compound & symmetry & system & method & remark & result & measured \\
\hline
Co & I4/mmm & - & r2SCAN+rVV10 & doubtful: it relaxed to a cell whose proportions differ from the given one's by over 8% & Poisson's ratio (Hill average) 0.290; longitudinal speed of sound in a polycrystal 6.271 km/s; transverse speed of sound in a polycrystal 3.408 km/s; elastic Debye temperature 510.8 K & Co (P63/mmc): longitudinal speed of sound = 5.73 km/s (polycrystal), transverse speed of sound = 3.04 km/s, Debye temperature = 440 K (calorimetric, Debye fit near T = 0.3 theta); Co (fcc + hcp): Poisson's ratio = 0.32 (polycrystal, cast, mixed 33% fcc and 67% hcp) \\
cubic strontium zirconate & - & at 4.5 gigapascals & rVV10 & - & Poisson's ratio (Hill average) 0.268; longitudinal speed of sound in a polycrystal 7.554 km/s; transverse speed of sound in a polycrystal 4.252 km/s; elastic Debye temperature 581.3 K & SrZrO3 (Pnma) at ambient pressure: Poisson's ratio = 0.25 \\
Cs2AgYCl6 & Fm-3m & - & AM05 & - & Poisson's ratio (Hill average) 0.360; longitudinal speed of sound in a polycrystal 3.093 km/s; transverse speed of sound in a polycrystal 1.445 km/s; elastic Debye temperature 155.0 K & - \\
AlSb & F-43m & - & DFT-PBE & - & Poisson's ratio (Hill average) 0.256; Vickers hardness (empirical estimate) 4.391 GPa; longitudinal speed of sound in a polycrystal 4.644 km/s; transverse speed of sound in a polycrystal 2.660 km/s; elastic Debye temperature 283.0 K & Poisson's ratio = 0.26 (polycrystal, 298 K), microindentation hardness = 400 kgf/mm², or 3.92 GPa (zinc blende, 20 g load, PMT-3 microhardness tester), longitudinal speed of sound = 4.91 km/s, transverse speed of sound = 2.84 km/s, Debye temperature = 292 K (referred to 0 K) \\